First-principles data

Task: estimate the r2SCAN+D4 result for tetragonal AcOBr (P4/nmm, tetragonal) (remark: without LO-TO splitting).
Answer: highest phonon wavenumber at q = 0 (without LO–TO splitting) 433 1/cm

Task: estimate the DFT-HSE06 result for monoclinic CsCl₂F₇ (C2/m, monoclinic) (remark: without LO-TO splitting).
Answer: highest phonon wavenumber at q = 0 (without LO–TO splitting) 692 1/cm

Task: estimate the DFT-r2SCAN result for Li2HfF6 (P-31m) (remark: without LO-TO splitting).
Answer: highest phonon wavenumber at q = 0 (without LO–TO splitting) 591 1/cm

Q: What does r2SCAN+rVV10 give for K2CuNbSe4 (Fddd) (remark: without LO-TO splitting)?
A: The highest phonon wavenumber at q = 0 (without LO–TO splitting) is 328 1/cm.

Task: estimate the DFT-HSE06 result for cubic BaMg₂F₆ (Fm3̄m, cubic) (remark: without LO-TO splitting).
Answer: highest phonon wavenumber at q = 0 (without LO–TO splitting) 507 1/cm

Task: estimate the DFT-r2SCAN result for orthorhombic Li₂TiSiO₅ (Pmn2₁, orthorhombic) (remark: without LO-TO splitting).
Answer: highest phonon wavenumber at q = 0 (without LO–TO splitting) 1007 1/cm

Task: estimate the DFT-HSE06 result for Rb2Li2GeO4 (P-1) (remark: without LO-TO splitting).
Answer: highest phonon wavenumber at q = 0 (without LO–TO splitting) 775 1/cm

Q: What does DFT-r2SCAN give for orthorhombic Nd₂TiO₂Se₃ (Cmcm, orthorhombic) (remark: without LO-TO splitting)?
A: The highest phonon wavenumber at q = 0 (without LO–TO splitting) is 597 1/cm.

Q: What does DFT-r2SCAN give for orthorhombic ZnGa₄P₄S (Imm2, orthorhombic) (remark: without LO-TO splitting)?
A: The highest phonon wavenumber at q = 0 (without LO–TO splitting) is 392 1/cm.

Q: What does DFT-r2SCAN give for NbP5O15 (P1) (remark: without LO-TO splitting)?
A: The highest phonon wavenumber at q = 0 (without LO–TO splitting) is 1369 1/cm.

Q: What does DFT-r2SCAN give for tetragonal CaAl₂S₄ (I4̄, tetragonal) (remark: without LO-TO splitting)?
A: The highest phonon wavenumber at q = 0 (without LO–TO splitting) is 471 1/cm.

Task: estimate the DFT-r2SCAN result for rhombohedral AcInSe₂ (R3̄m, rhombohedral) (remark: without LO-TO splitting).
Answer: highest phonon wavenumber at q = 0 (without LO–TO splitting) 138 1/cm

Q: What does DFT-PBEsol give for LiCaF3 (Pm-3m) (remark: without LO-TO splitting)?
A: The highest phonon wavenumber at q = 0 (without LO–TO splitting) is 580 1/cm.

Task: estimate the r2SCAN+D4 result for triclinic Cd₄Te₆O₁₃Cl₆ (P1̄, triclinic) (remark: without LO-TO splitting).
Answer: highest phonon wavenumber at q = 0 (without LO–TO splitting) 784 1/cm

Q: What does DFT-r2SCAN give for tetragonal AgLuTe₂ (P4̄2₁m, tetragonal) (remark: without LO-TO splitting)?
A: The highest phonon wavenumber at q = 0 (without LO–TO splitting) is 149 1/cm.

Q: What does r2SCAN+rVV10 give for monoclinic NbMoO₅Cl (Pm, monoclinic) (remark: without LO-TO splitting)?
A: The highest phonon wavenumber at q = 0 (without LO–TO splitting) is 1028 1/cm.

Q: What does DFT-r2SCAN give for triclinic NaBiCl₄ (P1̄, triclinic) (remark: without LO-TO splitting)?
A: The highest phonon wavenumber at q = 0 (without LO–TO splitting) is 265 1/cm.

Q: What does r2SCAN+rVV10 give for AcAgTe2 (P-421m) (remark: without LO-TO splitting)?
A: The highest phonon wavenumber at q = 0 (without LO–TO splitting) is 146 1/cm.

Task: estimate the DFT-r2SCAN result for rhombohedral Li₂YIO₆ (R3̄, rhombohedral) (remark: without LO-TO splitting).
Answer: highest phonon wavenumber at q = 0 (without LO–TO splitting) 763 1/cm

Q: What does DFT-r2SCAN give for CaO (remark: without LO-TO splitting)?
A: The highest phonon wavenumber at q = 0 (without LO–TO splitting) is 284 1/cm.
When it is measured, the highest zone-centre phonon is 295 cm⁻¹ (infrared dielectric response).

Q: What does r2SCAN+rVV10 give for beta-GaS (P6₃/mmc, hexagonal) (remark: without LO-TO splitting)?
A: The highest phonon wavenumber at q = 0 (without LO–TO splitting) is 366 1/cm.
Experiment gives it a highest zone-centre phonon of 360 cm⁻¹ (hexagonal layered, 300 K, Raman spectroscopy).

Q: What does DFT-r2SCAN give for cubic perovskite CsMgCl₃ (Pm3̄m, cubic) (remark: without LO-TO splitting)?
A: The highest phonon wavenumber at q = 0 (without LO–TO splitting) is 231 1/cm.

Task: estimate the DFT-r2SCAN result for orthorhombic KSmHf₂O₆ (Pmn2₁, orthorhombic) (remark: without LO-TO splitting).
Answer: highest phonon wavenumber at q = 0 (without LO–TO splitting) 797 1/cm

Task: estimate the DFT-r2SCAN result for trigonal Sr₂AcN₂Cl (P3̄m1, trigonal) (remark: without LO-TO splitting).
Answer: highest phonon wavenumber at q = 0 (without LO–TO splitting) 453 1/cm

Q: What does r2SCAN+rVV10 give for hexagonal NaSnP (P6₃mc, hexagonal) (remark: without LO-TO splitting)?
A: The highest phonon wavenumber at q = 0 (without LO–TO splitting) is 326 1/cm.

Q: What does r2SCAN+rVV10 give for triclinic ordered In₀.₅Ga₀.₅S (P1̄, triclinic) (remark: without LO-TO splitting)?
A: The highest phonon wavenumber at q = 0 (without LO–TO splitting) is 340 1/cm.

Task: estimate the DFT-r2SCAN result for Au2GeS3 (Cmc21) (remark: without LO-TO splitting).
Answer: highest phonon wavenumber at q = 0 (without LO–TO splitting) 410 1/cm

Task: estimate the DFT-r2SCAN result for monoclinic BiSbF₆ (Pm, monoclinic) (remark: without LO-TO splitting).
Answer: highest phonon wavenumber at q = 0 (without LO–TO splitting) 534 1/cm

Q: What does DFT-r2SCAN give for ε-VO(PO₄) (Cc, monoclinic) (remark: without LO-TO splitting)?
A: The highest phonon wavenumber at q = 0 (without LO–TO splitting) is 1160 1/cm.

Q: What does DFT-r2SCAN give for MoTeO6 (Pc) (remark: without LO-TO splitting)?
A: The highest phonon wavenumber at q = 0 (without LO–TO splitting) is 1036 1/cm.

Q: What does DFT-HSE06 give for monoclinic Hg₂Te₃O₈ (C2/c, monoclinic) (remark: without LO-TO splitting)?
A: The highest phonon wavenumber at q = 0 (without LO–TO splitting) is 761 1/cm.

Q: What does r2SCAN+rVV10 give for trigonal Ra₂SrI₆ (P3̄m1, trigonal) (remark: without LO-TO splitting)?
A: The highest phonon wavenumber at q = 0 (without LO–TO splitting) is 117 1/cm.